Simulation summary

Hf2RhAl3 [R-3m], (01-12) surface, ending in 2 Al over Hf by r2SCAN => E_vac − EF 4.42 eV
Mg10Ir19B16 [I-43m], (100) surface, ending in Mg over Mg2B4 by r2SCAN => E_vac − EF 4.46 eV
SmCuP₂ (001) [I4/mmm, No. 139], terminated by half a plane of P over Sm by r2SCAN => E_vac − EF 5.28 eV
LaMg4Rh [Pmma], (001) surface, ending in 2 Mg over Rh by r2SCAN => E_vac − EF 3.47 eV
La2Bi [I4/mmm], (101) surface, ending in Bi over La by r2SCAN+rVV10 => E_vac − EF 3.36 eV
TiFeCoGa (111) [F4̄3m, No. 216], terminated by Fe over Ga by r2SCAN => E_vac − EF 4.10 eV
LaPdGa₆ (102) [P4/mmm, No. 123], terminated by Ga over Ga and Ga by r2SCAN => E_vac − EF 4.35 eV
Heusler Co₂MnGe (111), terminated by Mn over Co by r2SCAN => E_vac − EF 4.09 eV
CuAgZn2 [P4/mmm], (001) surface, ending in half a plane of Ag over Zn by r2SCAN => E_vac − EF 4.09 eV
IrIn₂ (001) [Fddd, No. 70], terminated by 2 In over In by r2SCAN => E_vac − EF 4.36 eV
La₃Pd₄ (101̄1) [R3̄, No. 148], terminated by Pd over La and La by r2SCAN => E_vac − EF 2.81 eV
Ca₁₉In₈N₇ (100) [Fm3̄m, No. 225], terminated by In₄N over 5 Ca by r2SCAN => E_vac − EF 3.48 eV
BaIrGe₃ (001) [I4mm, No. 107], terminated by half a plane of Ba over Ge by r2SCAN => E_vac − EF 2.19 eV
HfTi2Pd4Sb4 [I-42m], (110) surface, ending in Pd over Ti2Sb2 by r2SCAN => E_vac − EF 4.26 eV
A15 W (100), terminated by 3 W over W by r2SCAN => E_vac − EF 4.96 eV [expt.: W (bcc, Im-3m): work function = 4.63 eV (single crystal, (100) face, field emission retarding potential)]
TmAgSi (0001) [P6̄2m, No. 189], terminated by Ag₃Si₂ over Tm₃Si by r2SCAN => E_vac − EF 4.80 eV
Ti₃NbAl₂C₂ (0001) [P3m1, No. 156], terminated by Ti over C, Ti, Al and Nb by r2SCAN => E_vac − EF 4.74 eV
FePd₅ (001) [Cmmm, No. 65], terminated by FePd₂ over 3 Pd by r2SCAN => E_vac − EF 4.70 eV
Ti₄IrAg (001) [P4/mmm, No. 123], terminated by half a plane of Ag over Ti by r2SCAN => E_vac − EF 4.12 eV
NiAs-type TiS (101̄0), terminated by S over 2 Ti by r2SCAN => E_vac − EF 3.94 eV
Nb₇Co₆ μ phase (0001), terminated by Nb over Nb and Nb by r2SCAN => E_vac − EF 4.23 eV
Y2Pt2In [P4/mbm], (201) surface, ending in Pt over Y by r2SCAN => E_vac − EF 3.59 eV
V3Sn [Cmcm], (010) surface, ending in VSn over 2 V by r2SCAN => E_vac − EF 4.48 eV
A15 Nb₃Au (100), terminated by half a plane of Nb over Nb₂Au by r2SCAN => E_vac − EF 4.04 eV
A15 Ta₃Sn (100), terminated by Ta₂Sn over Ta by r2SCAN => E_vac − EF 4.22 eV
Hf₅CN₄ (101̄10) [R3̄m, No. 166], terminated by Hf₅CN₄ over Hf₅CN₄ by r2SCAN => E_vac − EF 2.31 eV
FeSi₂ (101) [P4/mmm, No. 123], terminated by Si over Fe by r2SCAN => E_vac − EF 4.59 eV [expt.: FeSi2 (Cmce): work function = 4.7 eV (film, ultraviolet photoelectron spectroscopy)]
HfMnSi (001) [Pnma, No. 62], terminated by Hf over Si by r2SCAN => E_vac − EF 3.78 eV
LaCo₄B (101̄0) [P6/mmm, No. 191], terminated by La₂Co₂ over CoB by r2SCAN => E_vac − EF 2.93 eV
Fe₂MnGe (001) [P4/mmm, No. 123], terminated by MnGe over 2 Fe by r2SCAN => E_vac − EF 4.43 eV
BaPtSi (100) [P2₁3, No. 198], terminated by Pt over Ba by r2SCAN => E_vac − EF 2.89 eV
CaCu₂Si₂ (103) [I4/mmm, No. 139], terminated by Cu over Si by r2SCAN => E_vac − EF 3.90 eV